DFT results

When a lithium substitutional in rhombohedral graphite (carbon) (1 in 64) is calculated with vdW-DF-C09 (remark: doubtful: the moment doesn't fit the electron count, so bands are partly filled on this k-mesh), the computed energy of the lowest unoccupied state relative to the highest occupied state is 0.000 eV.
We ran HSEsol on S substituting for Se in a sheet of TiSe2 (1 in 24) and found that its computed energy of the lowest unoccupied state relative to the highest occupied state is 0.119 eV.
When undoped Pb3O4 (P42/mbc) is measured, the band gap is 2.1 eV (powder, optical). We ran DFT-r2SCAN on a bismuth atom occupying a lead lattice site (site 1 of 2) in trilead tetraoxide in Pbam (1 in 12) and found that its computed energy of the lowest unoccupied state relative to the highest occupied state is 0.137 eV and its computed largest eigenvalue gap in the neighborhood of the Fermi level is 0.200 eV.
We ran DFT-HSE06 on B substituting for Ge (site 2 of 8) in Ge8S3SeTe4 in P1 (1 in 16) and found that its computed energy of the lowest unoccupied state relative to the highest occupied state is 0.146 eV, its total spin moment per cell is 1 μB and its maximum local spin moment is 0.370 μB.
When MgLaZnIn in F-43m is calculated with DFT-HSE06, the computed energy of the lowest unoccupied state relative to the highest occupied state is 0.000 eV.
We ran DFT (LDA) on a bismuth atom occupying a tellurium lattice site in AgHg2InTe4 in I-42m (1 in 16) and found that its computed energy of the lowest unoccupied state relative to the highest occupied state is 0.000 eV.
We ran HISS on a hydrogen atom occupying an oxygen lattice site in scheelite-type strontium molybdate(VI) in I41/a (12.5% H) and found that its computed energy of the lowest unoccupied state relative to the highest occupied state is 3.197 eV and its total spin moment per cell is 1 μB.
When a silver atom occupying a bismuth lattice site (3-fold site) in laitakarite (Bi4Se3) (1 in 16) is calculated with TM, the computed energy of the lowest unoccupied state relative to the highest occupied state is 0.000 eV.
When a phosphorus atom occupying an antimony lattice site (site 1 of 7) in ordered In0.875Ga0.125As0.125Sb0.875 in Cm (1 in 21) is calculated with DFT-HSE06, the computed energy of the lowest unoccupied state relative to the highest occupied state is 0.088 eV.
We ran DFT-r2SCAN on an antimony atom occupying a tellurium lattice site (4-fold site) in Ti4SnTe8 in R-3m (1 in 16) and found that its computed energy of the lowest unoccupied state relative to the highest occupied state is 0.000 eV.
Experiment gives undoped AgInS2 (chalcopyrite, I-42d) a band gap of 1.9 eV. We ran DFT-PBEsol on a cadmium atom occupying a silver lattice site in chalcopyrite silver indium disulfide (1 in 8) and found that its computed energy of the lowest unoccupied state relative to the highest occupied state is 0.000 eV and its computed largest eigenvalue gap in the neighborhood of the Fermi level is 0.370 eV.
We ran DFT-HSE06 on an erbium atom occupying a scandium lattice site in monoclinic wolframite scandium orthoniobate (1 in 4) and found that its computed energy of the lowest unoccupied state relative to the highest occupied state is 5.144 eV, its total spin moment per cell is 3 μB and its maximum local spin moment is 2.955 μB.
We ran TM on CaMgGe in P4/nmm and found that its computed energy of the lowest unoccupied state relative to the highest occupied state is 0.112 eV.
We ran DFT-PBEsol on a neutral Se vacancy (site 1 of 4) in NaCr5Se8 in C2/m (28-atom cell) (remark: doubtful: it relaxed to a cell whose proportions differ from the given one's by over 8%) and found that its computed energy of the lowest unoccupied state relative to the highest occupied state is 0.000 eV.
We ran DFT-HSE06 on Hg4ZnSe2Te3 in Cm and found that its computed energy of the lowest unoccupied state relative to the highest occupied state is 0.080 eV.
We ran BEEF-vdW on a neutral arsenic vacancy defect (site 3 of 3) in Ga6AlAs5Sb2 in I-4m2 (28-atom cell) and found that its computed energy of the lowest unoccupied state relative to the highest occupied state is 0.000 eV.
When a germanium atom occupying a phosphorus lattice site (site 1 of 3) in In6N2P3As in P3m1 (1 in 9) is calculated with DFT-PBEsol, the computed energy of the lowest unoccupied state relative to the highest occupied state is 0.000 eV.
We ran DFT-HSE06 on Zr2PdS4 in I41/amd and found that its computed energy of the lowest unoccupied state relative to the highest occupied state is 0.151 eV.
When a tellurium atom occupying a magnesium lattice site in cubic magnesium dioxide (1 in 16) is calculated with DD-RSH-CAM, the computed energy of the lowest unoccupied state relative to the highest occupied state is 2.340 eV, the total spin moment per cell is 2 μB and the maximum local spin moment is 0.373 μB.
We ran DFT (LDA) on ordered In0.6Al0.4Sb in R3m and found that its computed energy of the lowest unoccupied state relative to the highest occupied state is 0.055 eV.
When a neutral arsenic vacancy defect (site 3 of 3) in Ga9NAs8 in P31m (36-atom cell) is calculated with DFT (LDA), the computed energy of the lowest unoccupied state relative to the highest occupied state is 0.000 eV.
We ran r²SCAN+D4 on a selenium atom occupying a tellurium lattice site (site 3 of 8) in ordered Cd0.125Hg0.875Te in Cm (1 in 24) and found that its computed energy of the lowest unoccupied state relative to the highest occupied state is 0.000 eV.
When a neutral aluminum-on-arsenic antisite defect (site 5 of 7) in InGa4Al2As7 in R3m (42-atom cell) is calculated with HLE17 (remark: doubtful: the moment doesn't fit the electron count, so bands are partly filled on this k-mesh), the computed energy of the lowest unoccupied state relative to the highest occupied state is 0.000 eV.
When a zinc atom occupying an indium lattice site in ordered MgIn1.5Ga0.5O4 in R-3m (1 in 12) is calculated with CAM-B3LYP, the computed energy of the lowest unoccupied state relative to the highest occupied state is 3.545 eV, the total spin moment per cell is 1 μB and the maximum local spin moment is 0.210 μB.
We ran DFT-PBEsol on a neutral phosphorus-on-indium antisite defect (site 2 of 2) in ordered In0.75Al0.25P0.5As0.5 in C2 (32-atom cell) and found that its computed energy of the lowest unoccupied state relative to the highest occupied state is 0.000 eV.
We ran DFT-PBEsol on a neutral native mercury interstitial in MgHg6Te7 in Cm (42-atom cell) and found that its computed energy of the lowest unoccupied state relative to the highest occupied state is 0.000 eV.
When ZrVO4 in P2/c is calculated with HISS, the computed energy of the lowest unoccupied state relative to the highest occupied state is 3.635 eV and the maximum local spin moment is 0.840 μB.
We ran MS0 on S substituting for Se (site 2 of 2) in Pb2SeTe in P2/m (1 in 6) and found that its computed energy of the lowest unoccupied state relative to the highest occupied state is 0.705 eV.
When Mo substituting for Ti in Hf2TiInN in P4/mmm (1 in 6) is calculated with DFT-PBEsol, the computed energy of the lowest unoccupied state relative to the highest occupied state is 0.000 eV.
We ran optB86b-vdW on a neutral Ge vacancy (site 4 of 4) in Ge3Si4 in I-4m2 (28-atom cell) and found that its computed energy of the lowest unoccupied state relative to the highest occupied state is 0.000 eV.
When an indium atom occupying a hafnium lattice site in HfZr2SnSe8 in P-3m1 (1 in 4) is calculated with optB88-vdW, the computed energy of the lowest unoccupied state relative to the highest occupied state is 0.000 eV.
We ran r²SCAN+D3(BJ)-ATM on a neutral gallium vacancy defect (site 1 of 3) in Ga7N3As4 in R3 (42-atom cell) (remark: doubtful: the moment doesn't fit the electron count, so bands are partly filled on this k-mesh) and found that its computed energy of the lowest unoccupied state relative to the highest occupied state is 0.000 eV.